Computed values

| Formula | Symmetry | Functional | Volume per atom [Å^3/atom] | lab value |
|---|---|---|---|---|
| Sn2PbMg3Se6 | C2/m | DFT-PBE | 24.9 | - |
| BaAg2TiSe4 | I222 | PET-MAD-S 1.6 (machine-learned potential) | 27.2 | - |
| AlGa3P4 | P-43m | PET-OMAD-S+D3(BJ) (machine-learned potential) | 19.7 | - |
| LuAlGa2O6 | Cm | DFT-PBE | 11.6 | - |
| TiAg | P4/nmm | EAM (force field) | 17.7 | TiAg (P4/mmm): volume 17.17 Å³/atom (diffraction) |
| YAlO3 | R-3c | SevenNet-l3i5 (machine-learned potential) | 10.4 | YAlO3 (P63/mmc): volume 12.34 Å³/atom (diffraction) |
| LaScBr4Cl2 | Pm | r²SCAN+D3(BJ) | 29.3 | - |
| VPtNi | Pmmm | DFT-PBEsol | 12.7 | - |
| La2CrO6 | I-42m | PET-MAD-S 1.6 (machine-learned potential) | 15.7 | La2CrO6 (C2/c): volume 14.26 Å³/atom (diffraction) |
| Ga2NP | P3m1 | DFT-PBEsol | 15.5 | - |
| Sc2InN3 | P4/mmm | DFT-PBEsol | 11.7 | - |
| monoclinic AlNbO4 | C2/m | MACE-MPA-0 (machine-learned potential) | 12.3 | - |